First-principles data

[DFT-PBEsol] In₃TlN₄ in P3m1, In-site Cd (site 2 of 3), 1 out of 12: lattice parameter a = 3.569 Å, unit-cell edge length c = 11.60 Å, average bond length at the dopant site (4 nearest neighbors) = 2.234 Å, change in cell volume per atom = 0.256 %
[PBE+D3(BJ)] MoTaSSe₃ in P3m1, (0001) biaxial strain, ε_∥ = +1%: lattice parameter a = 3.356 Å, unit-cell edge length c = 12.45 Å
[DFT-PBE] TiZrSi₂ in Pmn2₁: lattice parameter a = 3.727 Å, lattice parameter b = 6.773 Å, unit-cell edge length c = 5.183 Å
[DFT-PBEsol] Ta₂NbTi₂C₅ in R3m: lattice parameter a = 3.108 Å, unit-cell edge length c = 37.93 Å
[DFT (LDA)] TaNbC2 in P-6m2, Mo substituting for Nb, 1 in 9: lattice parameter a = 2.999 Å, unit-cell edge length c = 5.682 Å, average bond length at the dopant site (6 nearest neighbors) = 2.209 Å, change in cell volume per atom = -0.589 %
[DFT-PBEsol] Hf₄N₃ in I4/mmm, Hf-site Bi (5-fold site), dopant: Bi, 5%: lattice parameter a = 4.536 Å, unit-cell edge length c = 9.007 Å, average bond length at the dopant site (5 nearest neighbors) = 2.610 Å, change in cell volume per atom = 2.373 %
[DFT-PBE] TaScBa₂O₆ in Amm2, O-site N (next to 2 Ta), 1 out of 18: lattice parameter a = 8.391 Å, lattice parameter b = 5.884 Å, unit-cell edge length c = 5.890 Å, average bond length at the dopant site (2 nearest neighbors) = 2.022 Å, change in cell volume per atom = 0.097 %
[DFT-PBEsol] B₂NP in P3m1: lattice parameter a = 2.876 Å, unit-cell edge length c = 4.854 Å, density ρ = 3.180 g/cm^3, average nearest-neighbor distance ⟨d_NN⟩ = 1.689 Å, shortest interatomic distance = 1.590 Å
[DFT-PBE] Al₂BAs₃ in P3m1: lattice parameter a = 3.843 Å, unit-cell edge length c = 9.574 Å, density ρ = 3.927 g/cm^3, average nearest-neighbor distance ⟨d_NN⟩ = 2.287 Å, shortest interatomic distance = 2.089 Å
[DFT-PBE] MgSr₂BaGe₂O₈ in P3̄m1: lattice parameter a = 5.684 Å, unit-cell edge length c = 7.191 Å
[PBE+D3(BJ)] MoW₃Se₈ in Pmm2, Se-site P (site 3 of 4), 1 out of 16: lattice parameter a = 3.284 Å, lattice parameter b = 12.58 Å, unit-cell edge length c = 5.688 Å, average bond length at the dopant site (3 nearest neighbors) = 2.411 Å, change in cell volume per atom = -1.327 %
[DFT-PBEsol] ferroelectric LiTaO3 in R3c, Ti substituting for Ta, 1 in 8: lattice parameter a = 5.134 Å, unit-cell edge length c = 13.77 Å, average bond length at the dopant site (6 nearest neighbors) = 1.969 Å, change in cell volume per atom = -0.462 %
[DFT-PBEsol] Ir₃RhO₈ in Cmmm, Ir-site Bi (site 2 of 2), 1 out of 6: lattice parameter a = 6.437 Å, lattice parameter b = 6.433 Å, unit-cell edge length c = 6.379 Å, average bond length at the dopant site (6 nearest neighbors) = 2.140 Å, change in cell volume per atom = 4.568 %
[DFT-PBEsol] cubic BAs in F4̄3m, As-site Ge, 1 out of 16: lattice parameter a = 4.777 Å, average bond length at the dopant site (4 nearest neighbors) = 2.074 Å, change in cell volume per atom = -0.072 %
[DFT-PBE] MgSrF₄ in Cmc2₁: lattice parameter a = 3.979 Å, lattice parameter b = 14.79 Å, unit-cell edge length c = 5.693 Å, density ρ = 3.727 g/cm^3, average nearest-neighbor distance ⟨d_NN⟩ = 2.076 Å, shortest interatomic distance = 1.970 Å [lab value: MgSrF4 (Cmcm): density 3.9 g/cm³ (X-ray density, X-ray powder diffraction)]
[DFT-PBEsol] Ga₄Sb₃P in P4̄3m: lattice parameter a = 5.942 Å
[DFT-PBEsol] Sr2TiRuO6 in P4/mmm, N substituting for O (next to 2 Ru), 16.7% N: lattice parameter a = 5.587 Å, unit-cell edge length c = 3.784 Å, average bond length at the dopant site (2 nearest neighbors) = 1.892 Å, change in cell volume per atom = 0.041 %
[PBE+D3(BJ)] PtSnS₂Se₂ in P3m1, S-site Sb (site 2 of 2), 1 out of 8: lattice parameter a = 3.754 Å, unit-cell edge length c = 10.74 Å, average bond length at the dopant site (3 nearest neighbors) = 2.864 Å, change in cell volume per atom = -0.541 %
[DFT-PBEsol] HfC in P63mc: lattice parameter a = 3.772 Å, unit-cell edge length c = 9.220 Å
[DFT-PBE] NiCoGeSi in Pmc2₁: lattice parameter a = 3.272 Å, lattice parameter b = 5.901 Å, unit-cell edge length c = 5.287 Å, density ρ = 7.104 g/cm^3, average nearest-neighbor distance ⟨d_NN⟩ = 2.309 Å, shortest interatomic distance = 2.293 Å
[DFT-PBEsol] zinc-blende GaP: lattice parameter a = 5.443 Å, density ρ = 4.148 g/cm^3, average nearest-neighbor distance ⟨d_NN⟩ = 2.357 Å, shortest interatomic distance = 2.357 Å [lab value: a = 5.451 Å (powder X-ray diffraction), density 4130 kg/m³ (cubic -43m)]
[DFT-PBE] In2PSb in P3m1: lattice parameter a = 4.441 Å, unit-cell edge length c = 7.330 Å, density ρ = 5.073 g/cm^3, average nearest-neighbor distance ⟨d_NN⟩ = 2.662 Å, shortest interatomic distance = 2.589 Å
[DFT-PBE] ZrTiSi4 in P21/m, Sc substituting for Zr, 1 in 4: lattice parameter a = 7.258 Å, lattice parameter b = 3.618 Å, unit-cell edge length c = 7.351 Å, average bond length at the dopant site (10 nearest neighbors) = 2.788 Å, change in cell volume per atom = -0.114 %
[DFT-PBE] V₃Ta₂Si in P6₃/mmc: lattice parameter a = 4.950 Å, unit-cell edge length c = 8.382 Å, density ρ = 10.14 g/cm^3, average nearest-neighbor distance ⟨d_NN⟩ = 2.602 Å, shortest interatomic distance = 2.415 Å
[DFT-PBEsol] Ru₅NbTi₄ in P4/m: lattice parameter a = 6.858 Å, unit-cell edge length c = 3.062 Å, density ρ = 9.107 g/cm^3, average nearest-neighbor distance ⟨d_NN⟩ = 2.637 Å, shortest interatomic distance = 2.631 Å
[DFT-PBEsol] monoclinic HfO₂, Hf-site Si, 1 out of 8: lattice parameter a = 5.063 Å, lattice parameter b = 5.044 Å, unit-cell edge length c = 5.304 Å, average bond length at the dopant site (7 nearest neighbors) = 2.030 Å, change in cell volume per atom = -2.610 %
[DFT-PBEsol] CdHgSSe in P3m1, Te substituting for Se, 1 in 9: lattice parameter a = 4.245 Å, unit-cell edge length c = 6.961 Å, average bond length at the dopant site (4 nearest neighbors) = 2.779 Å, change in cell volume per atom = 1.133 %
[rev-vdW-DF2] GaBNSb in R3m, Zn substituting for B, 1 in 7: lattice parameter a = 3.515 Å, unit-cell edge length c = 17.77 Å, average distance from the dopant site to its nearest neighbor = 1.938 Å, change in cell volume per atom = 3.005 %
[PBE+D3(BJ)] PtSn₂S₄Se₂ in C2/m: lattice parameter a = 12.62 Å, lattice parameter b = 3.706 Å, unit-cell edge length c = 8.727 Å, density ρ = 6.003 g/cm^3, average nearest-neighbor distance ⟨d_NN⟩ = 2.494 Å, ∠(a, c) of the conventional cell = 103.1 degrees
[DFT (r2SCAN)] antifluorite Mg₂Si, Mg-site Al, 1 out of 32: lattice parameter a = 6.323 Å, average bond length at the dopant site (4 nearest neighbors) = 2.635 Å, change in cell volume per atom = -0.727 %
[DFT-PBE] Cd₄S₃Se in Cm: lattice parameter a = 15.62 Å, lattice parameter b = 4.234 Å, unit-cell edge length c = 7.332 Å, density ρ = 4.843 g/cm^3, average nearest-neighbor distance ⟨d_NN⟩ = 2.576 Å, ∠(a, c) of the conventional cell = 118.0 degrees
[DFT-PBE] PbCa₂O₄ in Pbam: lattice parameter a = 5.884 Å, lattice parameter b = 9.921 Å, unit-cell edge length c = 3.419 Å, density ρ = 5.846 g/cm^3, average nearest-neighbor distance ⟨d_NN⟩ = 2.248 Å, mean separation ⟨d⟩ between lead and its 6 closest neighbors = 2.235 Å [lab value: a = 5.832, b = 9.766, c = 3.375 Å (diffraction, on the paper's own axes)]